CoGe₂ in Fm-3m; r2SCAN+rVV10; density of electronic states g(E) within roughly 0.4 eV on either side of the Fermi level 0.470 states/eV per atom
AgLa₄Pt₃ in Pmm2; HSE06; density of electronic states g(E) within roughly 0.4 eV on either side of the Fermi level 0.646 states/eV per atom
HfTi2TaS2Te5Se in Pm; TPSS; density of electronic states g(E) within roughly 0.4 eV on either side of the Fermi level 0.467 states/eV per atom
Hf4SbAs2P in P-6m2, Bi substituting for Sb, 1 in 4; rVV10; density of electronic states g(E) within roughly 0.4 eV on either side of the Fermi level 0.302 states/eV per atom
Au₃Rh₂Zn₄ in P-3m1, neutral Au vacancy (VAu) (next to 3 Au, 4 Rh and 7 Zn), 36-atom supercell; r2SCAN; density of electronic states g(E) within roughly 0.4 eV on either side of the Fermi level 0.264 states/eV per atom
CN₂Nb₃ in P-6m2, N-site O (ON) (site 2 of 3), substitution level 1/16; r2SCAN; density of electronic states g(E) within roughly 0.4 eV on either side of the Fermi level 0.355 states/eV per atom
La₃P₂S₄Y₃ in Cm; N12; density of electronic states g(E) within roughly 0.4 eV on either side of the Fermi level 0.496 states/eV per atom
Ag₂Mg₄Sr in P4₂/mnm; PBEsol; density of electronic states g(E) within roughly 0.4 eV on either side of the Fermi level 0.439 states/eV per atom
AlN₂Zr₄ in Cmcm, neutral Zr vacancy (VZr) (3-fold site), 28-atom supercell; HSEsol; density of electronic states g(E) within roughly 0.4 eV on either side of the Fermi level 0.298 states/eV per atom
CrPd₆Zn in Pmmm, Zn-site Hg (HgZn), substitution level 1/4; PBEsol; density of electronic states g(E) within roughly 0.4 eV on either side of the Fermi level 0.997 states/eV per atom; net spin magnetisation per cell 0.000 Bohr magnetons; maximum local spin moment 2.755 Bohr magnetons
antiperovskite Mn₄N; r2SCAN; density of electronic states g(E) within roughly 0.4 eV on either side of the Fermi level 0.788 states/eV per atom; spin polarization near the Fermi level -50.59 %; maximum local spin moment 3.973 Bohr magnetons; vs experimental value: ordered moment 4 μB (for Mn, corner site)
AlPt₃ in I4/mcm; HISS; density of electronic states g(E) within roughly 0.4 eV on either side of the Fermi level 0.368 states/eV per atom
FeInIrTi in F-43m; optB86b-vdW; density of electronic states g(E) within roughly 0.4 eV on either side of the Fermi level 0.459 states/eV per atom
Ga₃HfNb₂ in P2/m; r2SCAN; density of electronic states g(E) within roughly 0.4 eV on either side of the Fermi level 0.426 states/eV per atom
Al₂Pd in Fm-3m, Pd-site Pt (PtPd), dopant: Pt, 12.5%; MS-B86bl; density of electronic states g(E) within roughly 0.4 eV on either side of the Fermi level 0.387 states/eV per atom
InPdPtY in F-43m; r2SCAN+SOC; density of electronic states g(E) within roughly 0.4 eV on either side of the Fermi level 0.466 states/eV per atom
B₄Co₄Fe₃Ni in Cmm2, neutral Ni-on-Fe antisite (NiFe) (next to 4 B, 8 Co, 2 Fe and 1 Ni), 36-atom supercell; r2SCAN+rVV10; density of electronic states g(E) within roughly 0.4 eV on either side of the Fermi level 0.545 states/eV per atom; spin polarization near the Fermi level -51.81 %; net spin magnetisation per cell 35.99 Bohr magnetons; maximum local spin moment 2.586 Bohr magnetons
Ba₃GaO₅ in I4/mcm, O-site N (NO) (14-fold site), substitution level 1/20; r2SCAN+D3(BJ); density of electronic states g(E) within roughly 0.4 eV on either side of the Fermi level 0.924 states/eV per atom
magnesiocoulsonite (MgO₄V₂); SCAN (remark: not the ground state); density of electronic states g(E) within roughly 0.4 eV on either side of the Fermi level 0.513 states/eV per atom; spin polarization near the Fermi level 99.84 %; maximum local spin moment 1.834 Bohr magnetons; vs experimental value: ordered moment 0.47 μB (for V, the component along c, at a low temperature, by neutron diffraction, on a single crystal)
GeSi₆Sn₅ in Cm, neutral Ge-on-Sn antisite (GeSn) (site 3 of 5), 36-atom supercell; r2SCAN+SOC; density of electronic states g(E) within roughly 0.4 eV on either side of the Fermi level 0.084 states/eV per atom
BSb₂Ti₆ in P-62m, Ti-site Mo (MoTi) (14-fold site), substitution level 1/18; HISS; density of electronic states g(E) within roughly 0.4 eV on either side of the Fermi level 0.410 states/eV per atom
IrPt₄Rh₅ in P4/mmm, Rh-site Ag (AgRh) (site 2 of 3), dopant: Ag, 20%; LDA; density of electronic states g(E) within roughly 0.4 eV on either side of the Fermi level 1.323 states/eV per atom
Au₂InZn₂ in I4/mmm, neutral In vacancy (VIn), 25-atom supercell; r2SCAN+SOC; density of electronic states g(E) within roughly 0.4 eV on either side of the Fermi level 0.297 states/eV per atom
Al₄IrSi₂Y in P4/mmm; HSE06; density of electronic states g(E) within roughly 0.4 eV on either side of the Fermi level 0.236 states/eV per atom
Ni2AgIn in P-3m1; PBEsol; density of electronic states g(E) within roughly 0.4 eV on either side of the Fermi level 0.883 states/eV per atom
ζ′-Au₅Sn; r2SCAN; density of electronic states g(E) within roughly 0.4 eV on either side of the Fermi level 0.259 states/eV per atom
ordered ScAs₀.₅Sb₀.₅ in P6₃/mmc, neutral Sb vacancy (VSb), 32-atom supercell; PBEsol; density of electronic states g(E) within roughly 0.4 eV on either side of the Fermi level 0.445 states/eV per atom
ordered BaAg₂Ga₁.₅Al₀.₅ in C222, neutral Ag vacancy (VAg) (site 1 of 3), 30-atom supercell; r2SCAN+SOC; density of electronic states g(E) within roughly 0.4 eV on either side of the Fermi level 0.562 states/eV per atom
IrSn₂ in Fm-3m, Ir-site Pt (PtIr), substitution level 1/8; r2SCAN; density of electronic states g(E) within roughly 0.4 eV on either side of the Fermi level 0.389 states/eV per atom
ordered TiTaGe₁.₅Si₂.₅ in C2, Si-site In (InSi) (next to 4 Ge, 5 Si, 3 Ta and 2 Ti), substitution level 1/10; r2SCAN; density of electronic states g(E) within roughly 0.4 eV on either side of the Fermi level 0.280 states/eV per atom
Pt₂S₂Se₄Ti in P-3m1, neutral Ti-on-Pt antisite (TiPt), 36-atom supercell; LDA (remark: doubtful: the average over energy may be far from the value at the Fermi level itself, and can even change the other way); density of electronic states g(E) within roughly 0.4 eV on either side of the Fermi level 0.431 states/eV per atom
Al₂CuIrRu₂ in P4/mmm, Ru-site Mo (MoRu), substitution level 1/8; r2SCAN-L; density of electronic states g(E) within roughly 0.4 eV on either side of the Fermi level 0.787 states/eV per atom